Calculated properties

r²SCAN predicts that MnZn (Pm-3m) (remark: doubtful) has a volume per atom of 14.3 A^3/atom. As measured, it has a volume of 14.47 Å³/atom (diffraction).
PBEsol gives ZrMoN2 (P-6m2) (at 10 GPa) a unit cell dimension a of 2.948 Å, a unit-cell edge length c of 5.507 Å, a mass density of 8.623 g/cm3, an average nearest-neighbor distance of 2.156 Å, a minimum first-shell coordination distance d_min of Mo of 2.122 Å and a distance from Mo to its farthest first-shell neighbor of 2.122 Å.
GFN1-xTB (tight binding) predicts that zinc-blende AlAs (F-43m) has a polycrystalline shear wave velocity of 2.655 km/s and a Debye temperature from elastic constants of 317.2 K. Experiment gives it a Debye temperature of 417 K (cubic, 300 K).
PBE gives ZnCd3O4 (P-43m) (+2.25% uniaxial strain along [001]) a volume per atom of 15.8 A^3/atom.
PBE predicts that CdHgO2 (#123) (uniaxial strain ε = +1.5% along [100]) has a density of states within about 0.2 eV of the Fermi energy of 0.151 states/eV per atom, an avg. Fermi velocity v_F of 3.402 10⁵ m/s, an E_strained − E_unstrained of 0.939 meV atom⁻¹ and a σ (uniaxial, tension positive) of 1.393 GPa.
r2SCAN+D3(BJ)-ATM predicts that CuGaO2 (#107) has a density of states within about 0.2 eV of the Fermi energy of 0.473 states/eV per atom and an avg. Fermi velocity v_F of 3.548 10⁵ m/s.
PBE predicts that BaAs2 (P6/mmm) has a density of states within about 0.2 eV of the Fermi energy of 0.480 states/eV per atom and an avg. Fermi velocity v_F of 4.133 10⁵ m/s.
MACE-MPA-0 (machine-learned potential) gives rock-salt VC (Fm-3m) a formation energy of -0.45 eV per atom. In experiments on it, the formation enthalpy is -101.7 kJ/mol, or -0.527 eV/atom (NaCl type, 298 K).
PBEsol gives Cr5N7W2 (#187) a volume per atom of 8.6 A^3/atom.
MACE-MPA-0 (machine-learned potential) gives Ge2In2O7 (#227) a volume per atom of 10.9 A^3/atom. Measurements on Ge2In2O7 (C2/m) find a volume of 12.54 Å³/atom (diffraction).
HSEsol gives a two-dimensional (2D) nanosheet of HfO2S3SeZr (remark: doubtful) a valence band maximum below the vacuum level of 5.90 eV.
r²SCAN gives MnNi4Pd2Pt (#99) a density of states within about 0.2 eV of the Fermi energy of 0.958 states/eV per atom, a spin polarisation in the vicinity of the Fermi level of -66.25 % and a max. atomic spin moment m_s of 3.798 μB.